First-principles data

## YBiO$_3$ (C2/c)
DD-r2SCANH results
calculated width of the largest electronic gap close to E$_F$: 5.230 eV
calculated E$_{LUMO}$ − E$_{HOMO}$: 5.230 eV
measured: YBiO3 (defective fluorite-type cubic, Fm-3m): smallest direct gap 3.6 eV (film, spectroscopic ellipsometry and optical transmission)

## BaMnCO$_3$F$_2$ (P6$_3$/m), barium-site strontium (Sr$_\text{Ba}$), 1 out of 6
r2SCAN+rVV10 results
substitution energy E$_{sub}$: 0.5 eV

## Sc$_2$Se$_2$Te (Immm), tellurium-site antimony (Sb$_\text{Te}$), 1 out of 9
HSE06 hybrid DFT results
calculated width of the largest electronic gap close to E$_F$: 0.712 eV
calculated E$_{LUMO}$ − E$_{HOMO}$: 0.712 eV
net spin magnetisation per cell: 1 μB
highest spin magnetic moment among all atomic sites: 0.442 μB

## RbAgI2 (I-4m2), neutral Rb vacancy, 36-atom cell
r2SCAN+rVV10 results
calculated width of the largest electronic gap close to E$_F$: 2.827 eV
calculated E$_{LUMO}$ − E$_{HOMO}$: 0.000 eV

## Mg$_2$LaSnGe, (100) thin film, approx. thickness 9 Å, Al instead of the outermost Mg
HISS results
electronic DOS in a window of about ±0.2 eV centered on the Fermi energy: 0.415 states/eV per atom

## MgCd$_2$Zn$_3$Se$_6$ (P3m1), neutral selenium vacancy defect (Vac$_\text{Se}$) (site 2 of 6), 36-site supercell
PBEsol0 results
calculated width of the largest electronic gap close to E$_F$: 2.698 eV
calculated E$_{LUMO}$ − E$_{HOMO}$: 2.698 eV

## O1-nickel dioxide, nickel-site copper (Cu$_\text{Ni}$), 1 out of 9
HSE06+D3(BJ) results
remark: doubtful
calculated width of the largest electronic gap close to E$_F$: 1.091 eV

## NbIr (Pmma), (001) slab, thickness t = 9.6 Å
GGA-PBEsol results
γ$_{surf}$: 2.6 J m⁻²

## ZrNiCuAl (F$\bar{4}$3m)
optB88-vdW results
electronic DOS in a window of about ±0.4 eV centered on the Fermi energy: 0.473 states/eV per atom

## Mn3WO6 (R-3), neutral Mn interstitial, 40-atom cell, from the pure elements
r2SCAN meta-GGA results
remark: not the ground state
formation energy E$_f$: 2.4 eV

## Ca$_4$H$_2$F$_2$BrCl$_3$ (Fmm2)
HSE06+D3(BJ) results
electron effective mass: 0.54 m0

## Rh6B2Sn3Bi2 (P-62m), neutral Bi vacancy, 26-atom cell, from the pure elements
HSE06 hybrid DFT results
remark: doubtful: it includes the strain energy of another functional's geometry
formation energy E$_f$: 2.0 eV

## Y2HfRh2 (P4/mbm), (100) surface, 13.9 Å film
GGA-PBEsol results
electronic DOS in a window of about ±0.2 eV centered on the Fermi energy: 1.008 states/eV per atom

## K$_2$BaTa$_3$O$_9$ (P$\bar{3}$m1), tantalum-site zirconium (Zr$_\text{Ta}$) (site 2 of 2), 1 out of 6
GGA-PBEsol results
electronic DOS in a window of about ±0.4 eV centered on the Fermi energy: 0.117 states/eV per atom

## α-cesium tetraiodocadmate, cadmium-site gold (Au$_\text{Cd}$), 1 out of 4
optB86b-vdW results
remark: doubtful: it includes the strain energy of another functional's geometry
substitution energy E$_{sub}$: 2.3 eV

## half-Heusler NiMnSb, neutral antimony vacancy defect (Vac$_\text{Sb}$), 24-site supercell
BLYP results
electronic DOS in a window of about ±0.4 eV centered on the Fermi energy: 0.415 states/eV per atom
spin polarization ratio near the Fermi energy: 30.32 %
net spin magnetisation per cell: 32.05 μB
highest spin magnetic moment among all atomic sites: 3.700 μB

## PtCu3 (R-3m), Zn substituting for Cu (site 2 of 4), 4.17% Zn
GGA-PBEsol results
electronic DOS in a window of about ±0.4 eV centered on the Fermi energy: 0.366 states/eV per atom

## In$_4$Al$_4$As$_3$Sb$_5$ (Cm), neutral indium self-interstitial (In$_\text{i}$), 32-atom cell, μ$_i$ = μ$_i$(pure element)
DFT-LDA results
formation energy E$_f$: 2.5 eV

## In6Al2PtO8 (Fm-3m)
HSE06 hybrid DFT results
VRH shear modulus G: 64.52 GPa
Young's modulus E in the Hill approximation: 169.0 GPa
stiffness matrix element C11: 271.3 GPa
stiffness matrix element C12: 86.62 GPa
stiffness matrix element C44: 50.57 GPa
Poisson's ratio ν$_H$ in the Hill approximation: 0.310

## MnIn$_2$SnO$_6$ (R$\bar{3}$), neutral interstitial fluorine atom (F$_\text{i}$), 30-atom cell, μ$_i$ = μ$_i$(pure element)
r2SCAN meta-GGA results
remark: not the ground state; doubtful: the cells may differ in a second way, such as a distortion that only some of them made, so their differences needn't come from the stated change
formation energy E$_f$: -3.2 eV

## InGa$_2$AlS$_6$ (C2/c), (001) slab, thickness t = 12.4 Å
r2SCAN meta-GGA results
CBM depth below vacuum: 4.7 eV

## MgBi2O6 (P42/mnm), Ir substituting for Bi, 1 in 8
GGA-PBEsol results
remark: doubtful
net spin magnetisation per cell: 0.444 μB
highest spin magnetic moment among all atomic sites: 0.198 μB

## Sc$_4$AsTe$_3$ (I4/mmm), (100) slab, thickness t = 5.7 Å
HSEsol results
vacuum work function: 3.5 eV

## Ti$_5$VN$_3$ (Cmmm), nitrogen-site oxygen (O$_\text{N}$) (site 4 of 4), 1 out of 12
r2SCAN+D3(BJ) results
electronic DOS in a window of about ±0.4 eV centered on the Fermi energy: 0.515 states/eV per atom